Computed values

[GAM] Co2NiGe2 (space group P4/mbm, tetragonal), P = 5 GPa: volume = 11.7 Å³ per atom
[MACE-MPA-0 (machine-learned potential)] BiCd2SbO6 (space group R-3, rhombohedral): lowest optical phonon at the zone centre (negative if imaginary) = 40.10 cm⁻¹
[optB88-vdW] CO2 (space group Pa-3): shear modulus (Hill average) = 6.14 GPa, Young's modulus (Hill average) = 15.95 GPa, energy relative to the Cmce structure = -7.31 meV/atom, Poisson's ratio (Hill average) = 0.299; vs experiment: Young's modulus 13.12 GPa (solid, 80 K), Poisson's ratio 0.26 (80 K)
[HSE] Fe2N (space group P-31m, trigonal): magnetic moment = 2.10 μB per atom; vs experiment: Fe2N (ζ, Pbcn): saturation moment per atom 0.033 μB (0 K)